AM05 predicts that NiPd2CoFe4 (#123) has a volume of 12 Å³ per atom.
MS-B86bl predicts that Ni3Co2Hf3 (#189) has a volume of 14 Å³ per atom.
DFT-PBEsol predicts that VNbO4 (P-421m) has a volume of 11 Å³ per atom.
SevenNet-l3i5 (machine-learned potential) predicts that GaScO3 (#167) has a volume of 11 Å³ per atom.
optPBE-vdW predicts that Nb2La2C3 (#12) has a volume of 18 Å³ per atom.
HISS predicts that CoRhV2 (#123) has a volume of 12 Å³ per atom.
DFT-HSE06 predicts that Pb5HgSe3Te3 (P3m1) has a volume of 31 Å³ per atom.
DFT-r2SCAN predicts that ZnCdPb2Se4 (#156) has a volume of 32 Å³ per atom.
DFT-r2SCAN predicts that Al2CuNiCo (#156) (at 6 GPa) has a volume of 12 Å³ per atom.
DFT-r2SCAN predicts that AlIr (#198) has a volume of 14 Å³ per atom.
HSE06+D3 gives CIF3 (Cmc21) (remark: doubtful: two programs disagree under rev-vdW-DF2) a volume of 21 Å³ per atom.
r²SCAN+D3(BJ) gives selenium (#67) (at 1.5 GPa) a volume of 27 Å³ per atom. As measured, Se (P21/c) at ambient pressure has a volume of 29.81 Å³/atom (299 K, diffraction).
DFT-PBEsol gives Rh2Nb (#139) a volume of 15 Å³ per atom.
DFT-HSE06 gives Zn4RbAs3 (#123) a volume of 23 Å³ per atom. Experimentally, it has a volume of 22.52 Å³/atom (200 K, diffraction).
MACE-MPA-0 (machine-learned potential) gives BiPbCa2O6 (#146) (-0.5% biaxial strain in the (10-10) plane) a volume of 15 Å³ per atom.
r²SCAN+D3(BJ) gives C4H10N2O4 (P212121) (at 2 GPa) a volume of 7 Å³ per atom. Experimentally, C4H10N2O4 (P212121) at ambient pressure has a volume of 8.11 Å³/atom (diffraction).
SevenNet-l3i5 (machine-learned potential) predicts that Pb2ZrSnO6 (P4/mmm) has a volume of 14 Å³ per atom.
DFT-PBEsol predicts that PdCoS3 (#161) has a volume of 15 Å³ per atom.
DFT-PBEsol gives In3NaAs2S2 (#115) a volume of 27 Å³ per atom.
PET-OMat-S (machine-learned potential) gives TaNb2C2 (#15) a volume of 13 Å³ per atom.
PET-OMat-S (machine-learned potential) gives MnCN2 (P63/mmc) (remark: not the ground state) a volume of 12 Å³ per atom.
DFT-r2SCAN predicts that tetragonal strontium stannate (#140) (-3% biaxial strain in the (001) plane) has a volume of 13 Å³ per atom. In the lab, unstrained SrSnO3 (Pnma) shows a volume of 13.07 Å³/atom (diffraction).
rev-vdW-DF2 gives Sn4HfS4Se6 (#156) (+1% biaxial strain in the (0001) plane) a volume of 25 Å³ per atom.
r²SCAN+rVV10 predicts that CrAsS4 (#12) (started as C2/m (form 2)) has a volume of 19 Å³ per atom.
CHGNet 0.3.0 (machine-learned potential) gives AlLaF6 (#225) (-2% uniaxial strain along [110]) a volume of 18 Å³ per atom.
PET-OMat-S (machine-learned potential) predicts that V5TaO12 (#12) has a volume of 11 Å³ per atom.
HSE06+D3(BJ) predicts that C10H2I2O2S2 (#14) (at 3 GPa) has a volume of 14 Å³ per atom. In the lab, C10H2I2O2S2 (P21/c) at ambient pressure shows a volume of 16.37 Å³/atom (93 K, diffraction).
r²SCAN+rVV10 predicts that Pb4GeS5 (#79) has a volume of 25 Å³ per atom.
r²SCAN+rVV10 gives Mo2Ni2Si3Ge (#99) a volume of 13 Å³ per atom.
WC predicts that K2CAs2 (#139) has a volume of 41 Å³ per atom.
PET-OMat-S (machine-learned potential) predicts that HfAg2SO6 (#225) (at 5 GPa) has a volume of 11 Å³ per atom.
rSCAN predicts that ZrHfO2Se2 (#25) (at 8 GPa) has a volume of 19 Å³ per atom.